Computed values

| Compound | Symmetry | Case | Functional | Calculated minimum direct band gap [eV] | measured |
|---|---|---|---|---|---|
| Pb2MgSSe2 | Immm | +3% biaxial (010) strain at constant perpendicular cell length | PBE0@PBE | 2.139 | - |
| La2YLuO6 | Pm | under uniaxial strain of -1% in the [001] direction | PBE0@PBE | 6.841 | - |
| Sn3SiC4 | P-43m | -1.6% biaxial strain parallel to (001) | HSE06@PBE | 2.362 | - |
| cubic perovskite lead metastannate | - | - | GW (G0W0 from LDA) | 4.150 | PbSnO3 (Fd-3m): band gap = 2.8 eV (powder, UV-vis diffuse reflectance) |